According to HSE06, NbIr (space group P2/m) has a calculated energy band gap of 0.00 eV. Experiment gives NbIr (phase not stated) a band gap of 0 eV (a metal, no gap).
According to r2SCAN+D3(BJ)-ATM, HfThCl8 (space group I-4m2) has a static relative permittivity of 13.1.
At the HSE06 level, Al (space group Fm-3m) (-2.4% uniaxial strain along [111]) shows a N(E) within ~0.2 eV of EF of 0.341 states/eV per atom, an average electron speed at the Fermi level of 16.59 10⁵ m/s, a strain energy of 3.357 meV per atom and a uniaxial stress (tension positive) of -2.668 GPa.
At the MEAM (force field) level, Si3C2 (space group Cm) (biaxially strained by +1.6% in the (001) plane) (remark: doubtful: it relaxed to a cell whose proportions differ from the given one's by over 8%) shows a lowest Γ-point phonon frequency excluding acoustic modes (imaginary reported as negative) of -282.5 cm⁻¹.
According to HSE06, diamond cubic Si (space group Fd-3m) has a calculated smallest direct gap of 3.363 eV. Measurements on it find a smallest direct gap of 3.4 eV (298 K, at Γ).
According to HSE06, SrAg2Al2 (space group I4/mmm) (remark: doubtful: it includes the strain energy of another functional's geometry) has an E_f of -0.22 eV atom⁻¹.
According to r2SCAN+rVV10, FeSnF6 (space group R-3) has a volume per atom of 13.0 Å3/atom. Experimentally, FeSnF6 (R-3) has a volume of 14.09 Å³/atom (diffraction).
At the rVV10 level, Sn3O4 (space group P21/c) (+3.6% biaxial strain in the (100) plane) shows a volume per atom of 18.0 Å3/atom.